Calculations on trigonal Zr4Al2CN (P312) with DFT (PBEsol) yield a calculated density of 5.586 g/cm³, an average nearest-neighbour interatomic distance of 2.441 Å, a lattice parameter a of 5.644 Å and a length of lattice vector c of 14.38 Å.
Calculations on tetragonal CdCoO3 (P4/mmm) with DFT (PBE) yield a calculated energy band gap of 0.00 eV.
Measurements on Sb (Pm-3m) find a volume of 31.55 Å³/atom (diffraction). Calculations on cubic Sb (Pm-3m) with PBE+SOC yield a mean atomic volume of 30.4 Å3/atom.
With r2SCAN meta-GGA, we obtain for LiAlSi (P4/nmm) an average DOS within approximately ±0.2 eV of the Fermi level of 0.091 states/eV per atom, a G_Hill of 25.33 GPa, a modulus of elasticity (Hill average) of 64.72 GPa, a second-order elastic constant C11 of 101.2 GPa, a second-order elastic constant C12 of 44.22 GPa and a second-order elastic constant C13 of 16.07 GPa.
Calculations on TaTi2Al6 (C222) with r2SCAN meta-GGA yield a lattice parameter a of 5.024 Å, a lattice constant b of 8.542 Å, a length of lattice vector c of 6.965 Å, a calculated density of 4.872 g/cm³, an average nearest-neighbour interatomic distance of 2.707 Å and a d_min(Ta–first shell) of 2.710 Å.
With DFT (PBEsol), we obtain for cubic Sr2VReO6 (Fm-3m) an average DOS within approximately ±0.2 eV of the Fermi level of 0.421 states/eV per atom, a spin polarisation near the Fermi level of -2.71 %, a G_Hill of 99.09 GPa, a modulus of elasticity (Hill average) of 254.5 GPa, a second-order elastic constant C11 of 362.4 GPa and a second-order elastic constant C12 of 113.3 GPa.
With DFT (PBE), we obtain for MnZnOS (P3m1) (-1.5% uniaxial strain along [0001]) a lattice parameter a of 3.664 Å, a length of lattice vector c of 5.730 Å, a calculated density of 4.198 g/cm³, an average nearest-neighbour interatomic distance of 2.110 Å, a d_min(Mn–first shell) of 2.156 Å and a maximum first-shell Mn–neighbour separation r_max of 2.156 Å.
Calculations on NbGe2Sb (R3m) with MACE-MPA-0 (machine-learned potential) (remark: without LO-TO splitting) yield a highest-frequency Γ mode without LO–TO splitting of 201 cm⁻¹.
Calculations on monoclinic ordered Ge0.125Si0.875 (Cm) with AM05 (remark: doubtful: it includes the strain energy of another functional's geometry) yield a ΔEf of 0.01 eV/atom.
Calculations on tetragonal ordered PbZr0.5Ti0.5O3 (P4/mmm) (P = 5 GPa, initial space group Cmmm) with MACE-MPA-0 (machine-learned potential) yield a ΔH relative to P4/mmm of 0.000 meV/atom.
Calculations on orthorhombic MnFePd3Pt3 (Amm2) with DFT (PBEsol) yield a calculated energy band gap of 0.00 eV.
Calculations on SrPbZr2O6 (I-42m) with mBJ yield an average electron effective mass of 0.81 m_0.
Calculations on monoclinic ordered Sn0.125Ge0.125Si0.75O2 (C2) (biaxial ε∥ = +2%, (010) plane) with DFT (PBEsol) yield a lattice parameter a of 16.18 Å, a lattice constant b of 7.131 Å, a length of lattice vector c of 7.301 Å, a calculated density of 2.713 g/cm³, an average nearest-neighbour interatomic distance of 1.651 Å and a d_min(O–first shell) of 1.628 Å.
Measurements on unstrained CdS (zincblende, F-43m) find a band gap of 2.4 eV (300 K, direct). Calculations on zinc-blende CdS (+2% uniaxial strain parallel to [111]) with DFT (PBE) yield a calculated energy band gap of 0.98 eV.
With MACE-MPA-0 (machine-learned potential), we obtain for monoclinic InGa3Al2Sb6 (Cm) a bulk modulus B0 of 48 GPa.
Calculations on KSrHfBiO6 (F-43m) with DFT (PBEsol) yield a calculated density of 7.199 g/cm³, an average nearest-neighbour interatomic distance of 2.223 Å, a lattice parameter a of 8.257 Å and a mean bond length between the K site and its 12 nearest neighbours of 2.919 Å.
Calculations on tetragonal Mn2PtPd5 (P4/mmm) with DFT (PBEsol) yield an average DOS within approximately ±0.2 eV of the Fermi level of 1.067 states/eV per atom, a spin polarisation near the Fermi level of 8.58 % and a maximum spin magnetic moment on a single atom of 3.811 μB.
Calculations on beta-Mn2V2O7 (C2/m) (biaxial ε∥ = +2%, (100) plane) with DFT (PBE) yield a total magnetic moment per atom of 0.91 μ_B/atom.
With GFN1-xTB (tight binding), we obtain for SnSi3CGe3 (Cm) (+0.75% biaxial strain in the (010) plane) an average DOS within approximately ±0.2 eV of the Fermi level of 0.129 states/eV per atom, an energy difference ΔE with respect to the unstrained lattice of 1.118 meV/atom and an average in-plane stress (tensile positive) of 1.136 GPa.
With DFT (PBE), we obtain for rhombohedral BiTe (R-3m) (biaxial ε∥ = -1%, (0001) plane) a calculated energy band gap of 0.00 eV.
In experiments on ZrC (Fm-3m), the shear modulus is 170 GPa (cubic, 293 K, polycrystal average from single-crystal data), the Young's modulus is 402 GPa, the C11 is 472 GPa (cubic, single crystal, 298 K) and the C12 is 98.7 GPa (rock salt, single crystal). With DFT (PBE), we obtain for rock-salt ZrC (Fm-3m) an average DOS within approximately ±0.2 eV of the Fermi level of 0.154 states/eV per atom, an average band velocity magnitude at EF of 5.605 10⁵ m/s, a G_Hill of 163.5 GPa, a modulus of elasticity (Hill average) of 394.1 GPa, a second-order elastic constant C11 of 462.2 GPa and a second-order elastic constant C12 of 103.3 GPa.
Calculations on hexagonal Rb4CuAsBr3 (P-6m2) with DFT (PBEsol) yield a calculated energy band gap of 0.00 eV.
With CHGNet 0.3.0 (machine-learned potential), we obtain for L12 PtCu3 a mean atomic volume of 13.0 Å3/atom.
Calculations on a two-dimensional (2D) nanosheet of ordered W0.5Mo0.5Te2 (uniaxial strain εyy = +1.5%, y in-plane and ⊥ shortest lattice vector) with HSE06@PBE yield an ionization potential of 4.89 eV.
Calculations on a two-dimensional (2D) nanosheet of MoSe2 with HSE06 hybrid DFT yield an ionization potential of 5.75 eV.
Calculations on hexagonal MoP (biaxial ε∥ = -1%, (0001) plane) with PET-MAD-S 1.6 (machine-learned potential) yield an energy difference ΔE with respect to the unstrained lattice of 3.056 meV/atom and an average in-plane stress (tensile positive) of -3.429 GPa.
Calculations on orthorhombic ordered Ge0.75Si0.25O2 (Cmmm) with GW (G0W0 from PBE) yield a calculated energy band gap of 4.55 eV.
Measurements on CoO (Fm-3m) find a volume of 9.68 Å³/atom (diffraction). Calculations on rock-salt CoO (Fm-3m) with rigid-ion Morse (force field) (remark: not the ground state) yield a mean atomic volume of 9.5 Å3/atom.
With DFT (PBE), we obtain for monoclinic ordered W0.125Mo0.875N (P2/m) (biaxial ε∥ = +0.5%, (100) plane) a lattice parameter a of 4.938 Å, a lattice constant b of 2.871 Å, a length of lattice vector c of 11.47 Å, a calculated density of 9.881 g/cm³, an average nearest-neighbour interatomic distance of 2.179 Å and a d_min(Mo–first shell) of 2.175 Å.
Calculations on monoclinic SnPtS4 (C2/m) (biaxial ε∥ = -2%, (100) plane) with DFT-LDA yield an average electron effective mass of 0.38 m_0.
With DFT-LDA, we obtain for a sheet of Al4TeSe2S a calculated direct band gap of 1.533 eV.
Calculations on orthorhombic ZrSnO4 (Cmmm) with DFT (PBEsol) yield a calculated density of 6.052 g/cm³, an average nearest-neighbour interatomic distance of 2.080 Å, a lattice parameter a of 6.805 Å, a lattice constant b of 6.871 Å, a length of lattice vector c of 3.215 Å and a mean bond length between the Sn site and its 6 nearest neighbours of 2.082 Å.